Computed values

Calculations on InAlP2 [P-4m2] with PET-OMAD-S (machine-learned potential) (remark: without LO-TO splitting) yield a highest zone-center phonon of 408 cm⁻¹. With PET-OMAD-S (machine-learned potential), we obtain for ScY2AlN4 [Cmmm, No. 65] (with the lattice vectors of ScIn2AlN4) (remark: without LO-TO splitting) a highest zone-center phonon of 770 cm⁻¹. With PBEsol, we obtain for NbIr3 [Pm-3m, No. 221] (remark: without LO-TO splitting) a highest zone-center phonon of 174 cm⁻¹. With MACE-MPA-0 (machine-learned potential), we obtain for RuAgCu2 [P4/mmm, No. 123] (remark: without LO-TO splitting) a highest zone-center phonon of 208 cm⁻¹. Calculations on TiRhAl2 [P-6m2, No. 187] with r2SCAN (remark: without LO-TO splitting) yield a highest zone-center phonon of 348 cm⁻¹. Calculations on HfWSi [P3m1, No. 156] with PET-MAD-S 1.6 (machine-learned potential) (remark: without LO-TO splitting) yield a highest zone-center phonon of 422 cm⁻¹. Calculations on HfNbC2 [P4/mmm, No. 123] with PET-OMAD-S (machine-learned potential) (remark: without LO-TO splitting) yield a highest zone-center phonon of 605 cm⁻¹. Calculations on AlAs ((110) in-plane biaxial strain of +1.5%, no out-of-plane cell relaxation) with CHGNet 0.3.0 (machine-learned potential) (remark: without LO-TO splitting) yield a highest zone-center phonon of 234 cm⁻¹. As measured, unstrained AlAs (zinc blende, F-43m) has a highest zone-centre phonon of 363 cm⁻¹ (Raman).